Task: estimate the DFT (PBEsol) result for rock-salt NaBr (space group Fm-3m).
Answer: cell length a 5.934 Å, density 3.271 g/cm^3 and average nearest-neighbor distance ⟨dNN⟩ 2.967 Å
Measurements on it find a = 6 Å and a density of 3.2 g/cm³ (single crystal, 293 K).

Task: estimate the PBE0@PBE result for orthorhombic MgHgZnTe3 (space group C2221).
Answer: computed bandgap 2.29 eV

Task: estimate the DFT (PBE) result for cubic ZrCoP (space group F-43m).
Answer: formation energy from the elements -1.00 eV atom⁻¹

Q: What does PET-OMAD-S (machine-learned potential) give for InGaB2N4 (space group P3m1) (remark: doubtful: the cell is unstable against strain in DFT)?
A: The single-crystal elastic constant C44 is 90.42 GPa, the Poisson's ratio (Hill) is 0.344, the vL (polycrystal) is 7.255 km/s, the polycrystalline shear wave velocity is 3.537 km/s and the Debye temperature from elastic constants is 559.2 K.

Q: What does DFT-LDA give for MoP2 (space group C2/m) (+1% uniaxial strain along [010])?
A: The cell volume per atom is 14.3 Å^3/atom.

Task: estimate the MACE-MPA-0 (machine-learned potential) result for trigonal Co3Ni4Si4 (space group P3m1).
Answer: formation energy from the elements -0.44 eV atom⁻¹

Task: estimate the PET-OMat-S (machine-learned potential) result for L12 CuAu3.
Answer: bulk modulus K 138 GPa

Task: estimate the PET-MAD-S 1.6 (machine-learned potential) result for wurtzite cadmium(II) selenide (biaxially strained by +1.6% in the (0001) plane).
Answer: cell volume per atom 29.3 Å^3/atom
Experiment gives unstrained CdSe (P63mc) a volume of 28.05 Å³/atom (diffraction).

Q: What does DFT (PBEsol) give for rhombohedral Li8GeO6 (space group R-3)?
A: The cell volume per atom is 8.0 Å^3/atom.
Measurements on Li8GeO6 (P63cm) find a volume of 9.37 Å³/atom (diffraction).

Q: What does DFT (PBE) give for Fe5NiO8 (space group R-3m) (+0.75% biaxial strain in the (10-10) plane) (remark: not the ground state; doubtful: the run may have ended in a false, metastable or unconverged electronic or spin state)?
A: The density is 5.547 g/cm^3, the average nearest-neighbor distance ⟨dNN⟩ is 1.941 Å, the min. Fe–1NN distance is 1.921 Å, the distance from iron to the furthest atom in its first coordination sphere is 1.982 Å and the strain component in the direction normal to (10-10) is -0.377 %.

Task: estimate the LDA+U result for CdMnTe2 (space group P-4m2).
Answer: largest atomic spin magnetic moment 4.437 Bohr magnetons

Task: estimate the DFT (PBEsol) result for tetragonal hafnium(IV) silicate (HfSiO4) (space group P-421m).
Answer: lowest ω_opt(Γ) (< 0 if imaginary) 86.80 1/cm, average electronic part of the relative permittivity 4.358, direction-averaged n(0) 2.087 and optical birefringence (extraordinary minus ordinary) 0.098
In experiments on HfSiO4 (phase not stated), the electronic permittivity is 3.8.

Q: What does DFT (PBEsol) give for cubic perovskite lead(II) titanate?
A: The computed lowest direct bandgap is 1.559 eV.

Q: What does B3LYP give for orthorhombic ordered Cd0.5Zn0.5O (space group Pmc21) (uniaxial ε_[001] = +3%, ε⊥ = 0)?
A: The computed lowest direct bandgap is 1.842 eV.

Task: estimate the PET-MAD-S 1.6 (machine-learned potential) result for rhombohedral PbSiGe2 (space group R3m).
Answer: cell volume per atom 26.4 Å^3/atom

Q: What does DFT (PBEsol) give for Mg2GaAl3O8 (space group Cm) (+1.5% uniaxial strain along [010])?
A: The distance from aluminum to the furthest atom in its first coordination sphere is 2.046 Å and the average lateral strain is -0.548 %.